DFT results

When SiO2 in P3121 (+2.4% biaxial strain in the (0001) plane) is calculated with HSE06+D4, the calculated band-gap energy is 7.7 eV. In experiments on unstrained SiO2 (α-quartz, P3121), the band gap is 8.9 eV.
When Ag2FBr in P4/nmm is calculated with HSE06@PBE, the calculated band-gap energy is 1.8 eV.
When Si8C3Ge5 in Cm (+2.4% biaxial strain parallel to (001), zero out-of-plane strain) is calculated with GFN1-xTB (tight binding), the calculated band-gap energy is 0.0 eV.
We ran LDA (VWN) on MoPtTe4 in P-3m1 and found that its calculated band-gap energy is 0.0 eV.
We ran vdW-DF-cx on ZnSiN2 in R3m ((10-10) plane strained biaxially by +1.5%) and found that its calculated band-gap energy is 0.6 eV.
When cotunnite-type PbF2 is calculated with DFT (LDA), the calculated band-gap energy is 4.1 eV. Experiment gives PbF2 (Fm-3m) a band gap of 5.84 eV (298 K, reflectance).
When MoZrO4 in P2_1 (+4.5% [001] uniaxial strain) is calculated with r2SCAN+rVV10, the calculated band-gap energy is 0.0 eV.
When β-Si3N4 (at 2 GPa) is calculated with GFN1-xTB (tight binding), the calculated band-gap energy is 4.9 eV. Measurements on Si3N4 (amorphous) at ambient pressure find a band gap of 5.0 eV (298 K).